Calculated properties

| Compound | Space group | Case | Theory | Volume [Å³/atom] | lab value |
|---|---|---|---|---|---|
| In3PBi2 | P3m1 | - | GGA-PBEsol | 33.4 | - |
| CoNiSiS4 | Cm | - | MACE-MPA-0 (machine-learned potential) | 16.3 | - |
| orthorhombic MgZnSe₂ | Pmc2₁ | - | PBE+D3(BJ) | 24.2 | - |
| cubic BaCaTiZrO₆ | F4̄3m | - | MACE-MPA-0 (machine-learned potential) | 13.6 | - |
| Li3AgF4 | R-3m | - | GGA-PBEsol | 9.4 | - |
| rhombohedral Hg₂AsF | R3m | at 10 GPa | GGA-PBEsol | 16.3 | - |
| Cs2NaAgF6 | Fm-3m | - | PBE+D4 | 18.2 | - |
| hexagonal CoGe (cobalt monogermanide) | P6₃/mmc | - | GGA-PBEsol | 15.9 | - |
| tetragonal perovskite BTO | - | - | SevenNet-l3i5 (machine-learned potential) | 13.5 | volume 12.86 Å³/atom (diffraction) |
| monoclinic GeSiAs₂Cl₂ | C2 | +1.5% biaxial strain in the (001) plane | DFT-LDA | 26.9 | - |
| monoclinic KLaPdO₃ | C2/m | +0.8% biaxial strain in the (010) plane | GGA-PBE | 16.8 | unstrained KLaPdO3 (C2/m): volume 15.97 Å³/atom (294 K, diffraction) |
| Ta2Nb2C2TeS | Pmm2 | +1% uniaxial strain along [010] | revPBE | 15.2 | - |
| hexagonal MoWTe₄ | P6̄m2 | - | rev-vdW-DF2 | 25.4 | - |
| monoclinic Mn₂STe | Pm | -0.75% uniaxial strain along [100] | GGA-PBE | 25.3 | - |
| tistarite (titanium(III) oxide) | - | - | GGA-PBEsol | 10.2 | volume 10.44 Å³/atom (diffraction) |
| WZ indium phosphide | - | - | PET-OMat-S+D3(BJ) (machine-learned potential) | 25.6 | InP (F-43m): volume 25.41 Å³/atom (diffraction) |